| crystal | space group | case | theory | remark | ionization potential [eV] | expt. |
|---|---|---|---|---|---|---|
| GaAlN2 | Pmn21 | (100) surface, 9.4 Å film | PBE+D3(BJ) | - | 5.92 | - |
| GaAlSb<sub>2</sub> | R3m, no. 160 | (11-20)-oriented surface, 4.4 Å thick film | HSE06@PBE | - | 5.29 | - |
| vacancy-ordered double perovskite Rb<sub>2</sub>PdCl<sub>6</sub> | Fm-3m, no. 225 | (111)-oriented surface, 22.8 Å thick film | LDA | - | 6.85 | - |
| AlBNSb | P3m1 | (11-20) surface, 5.1 Å film | PBEsol | - | 4.55 | - |
| monoclinic GaTe | C2/m | sheet, 2 layers | optB88-vdW | - | 4.54 | GaTe (C2/m): ionisation energy 4.95 eV |
| Tl<sub>2</sub>O | R-3m, no. 166 | isolated sheet, N = 4 layers | PBE+D3 | - | 4.57 | - |
| 1T-PtSe<sub>2</sub> | P-3m1, no. 164 | isolated sheet, N = 2 layers | LDA | - | 4.96 | - |
| ZrO2 | P42/nmc | (100) surface, 7.2 Å film | PBE | - | 6.02 | - |
| InGaNAs | P3m1, no. 156 | (11-20)-oriented surface, 7.5 Å thick film | LDA | - | 5.30 | - |
| 3R-MoS<sub>2</sub> | R3m, no. 160 | isolated sheet, N = 2 layers | HSE06@PBE | doubtful | 5.63 | MoS2 (2H monolayer, P63/mmc): ionisation energy 6.02 eV (monolayer, UPS) |
| HfO<sub>2</sub> | P4<sub>2</sub>/nmc, no. 137 | (100)-oriented surface, 3.6 Å thick film | PBE | - | 6.16 | - |
| Na<sub>3</sub>LiS<sub>4</sub> | P-6m2, no. 187 | (11-20)-oriented surface, 10.8 Å thick film | HSE06 | - | 4.85 | - |
| ZrTe<sub>5</sub> | Cmcm, no. 63 | isolated sheet, N = 2 layers | LDA | doubtful: the k-points may have missed a band edge, or a crossing of bands | 4.78 | - |
| rutile TiO<sub>2</sub> | - | (100)-oriented surface, 9.3 Å thick film | PBE | - | 7.68 | TiO2 (P42/mnm): ionisation energy 7.57 eV (single crystal, (001) face, UPS work function plus XPS valence-band edge) |
| MoSe<sub>2</sub> | - | isolated sheet | HSE06@PBE | - | 5.39 | - |
| GeSi<sub>2</sub>C<sub>2</sub>Sn | P3m1, no. 156 | (11-20)-oriented surface, 5.2 Å thick film | PBEsol | - | 4.56 | - |